Computed values

1. WRu5Si4 (space group P4/mmm): r²SCAN+SOC (remark: doubtful) density of electronic states g(E) within roughly 0.4 eV on either side of the Fermi level 0.246 states/eV per atom
2. orthorhombic BaAuGe2 (space group Cmcm): PET-MAD-S 1.6 (machine-learned potential) lowest optical phonon frequency at Γ (imaginary shown as negative) 48.94 cm⁻¹
3. cubic ScTaCr4 (space group F-43m), substitutional Mo on the Ta site, 12.5% Mo: r2SCAN density of electronic states g(E) within roughly 0.4 eV on either side of the Fermi level 0.574 states/eV per atom
4. cubic V4AlSe8 (space group F-43m), neutral B interstitial, 26-atom cell: r2SCAN (remark: doubtful) maximum spin magnetic moment on a single atom 1.956 Bohr magnetons
5. orthorhombic TaRuSi (space group Pnma), neutral Si vacancy, 24-atom cell, from the pure elements: PET-OMAD-S (machine-learned potential) E_form 4.06 eV
6. orthorhombic MgCrGaS4 (space group Imma): HSEsol computed width of the largest electronic gap close to E_F 1.818 eV, computed HOMO-LUMO gap 1.818 eV, maximum spin magnetic moment on a single atom 2.938 Bohr magnetons
7. rhombohedral MgCdZn2Te4 (space group R3m): HSE06 computed band gap 1.81 eV
8. trigonal W2SSe2Te (space group P3m1), neutral W vacancy (next to 3 Se and 3 Te), 24-atom cell, from the pure elements: rev-vdW-DF2 E_form 2.95 eV
9. orthorhombic WCrB (space group Pnma), (100) surface plane, 8.8 Å film: rMGGAC WF 4.84 eV
10. monoclinic Ca3Zn2Si4 (space group C2/m), (010) surface plane, 4.1 Å film: PBEsol density of electronic states g(E) within roughly 0.2 eV on either side of the Fermi level 0.714 states/eV per atom
11. Hf2Ta2SSe7 (space group P3m1), neutral Ta interstitial, 36-atom cell: optB86b-vdW density of electronic states g(E) within roughly 0.4 eV on either side of the Fermi level 0.484 states/eV per atom
12. karrooite (magnesium dititanate) (space group Cmcm): r2SCAN a-axis length 3.729 angstrom, unit cell dimension b 9.725 angstrom, c lattice constant 10.01 angstrom [observed: a = 3.745, b = 9.749, c = 9.991 Å (powder XRD, on the paper's own axes)]